Computed values

We ran PET-MAD-S 1.6 (machine-learned potential) on GeWTe8 (space group P422) and found that its average volume per atom is 32.5 Å³ per atom.
When Cu2ZnGeSe4 (space group I-4) is calculated with PBE+D3 (remark: doubtful: the gap is so narrow that the bands may be crossed or inverted), the calculated minimum direct energy gap is 0.120 eV. As measured, it has a band gap of 1.38 eV (powder, diffuse reflectance).
We ran PBE on WVSe2Te2 (space group P3m1) and found that its magnetic moment per atom is 0.15 Bohr magnetons per atom.
When Sn5S2Se2Te (space group R-3m) (fixed Ge5S2Se2Te cell) is calculated with PBEsol (remark: doubtful), the DOS near E_F (about ±0.2 eV) is 0.118 states/eV per atom.
We ran PET-OMat-S (machine-learned potential) on Mg2NiCd2Zn (space group F222) and found that its bulk modulus B_0 is 62 GPa.
When face-centered cubic Pt is calculated with TPSS, the DOS near E_F (about ±0.2 eV) is 1.808 states/eV per atom and the ⟨v_F⟩ is 4.236 10⁵ m/s.
When Ru3Ir (space group Pmm2) is calculated with r²SCAN+rVV10 (remark: doubtful), the ⟨v_F⟩ is 5.636 10⁵ m/s.
When Cs2PtGe2 (space group P-3m1) is calculated with PET-OMAD-S (machine-learned potential) (remark: without LO-TO splitting), the highest phonon wavenumber at q = 0 (without LO–TO splitting) is 392 cm-1.
We ran PBE on Fe7Ni (space group P4/mmm) (+3% shear strain between [110] and [001]) and found that its average nearest-neighbor distance is 2.426 angstrom, its shortest Fe–X distance (X in the first shell) is 2.423 angstrom and its distance from Fe to its farthest first-shell neighbor is 2.506 angstrom.
When AuCrS2 (space group P-3m1) is calculated with PBE, the E_f is -0.21 eV per atom.
We ran PET-MAD-S 1.6 (machine-learned potential) on LiAuSe (space group P63/mmc) and found that its E_f is -0.55 eV per atom.
We ran PBE on BaHfO2 (space group R3m) and found that its average volume per atom is 20.5 Å³ per atom.